DFT results

crystal  symmetry  experiment  functional  result
Ac1 Al12 N24 Sc11  Pm  -  r2SCAN meta-GGA  computed E_gap with SO coupling 2.94 eV
In7 Pr1 S48 Sc24  R3  -  r2SCANh  average volume per atom 22 Å3/atom
Fe5 Mn3  Cmmm  -  r2SCAN meta-GGA  computed band gap 0.0 eV
LiCdBO3  P-1  volume 10.99 Å³/atom (diffraction)  HSE06+D3  average volume per atom 11 Å3/atom
Cd7 Hg8 O16 Pt1  C2/m  -  r2SCAN meta-GGA  ρ 9.51 g/cm^3; E_hull (compound itself excluded from the hull) 39 meV per atom; crystal binding energy relative to isolated atoms 2.72 eV per atom
Hf3Te  I-4  -  r2SCAN meta-GGA  net magnetization 0.0 μB per atom
Al1 Ba1 H5  Pna21  -  r2SCAN meta-GGA  net magnetization 0.0 μB per atom
bcc Y  Im-3m  density 4.25 g/cm³ (β, bcc, high-temperature phase); Y (P63/mmc): cohesive energy 423.6 kJ/mol  r2SCAN+rVV10  ρ 4.43 g/cm^3; crystal binding energy relative to isolated atoms 4.21 eV per atom; electronic DOS g(E_F) 1.936 per eV per atom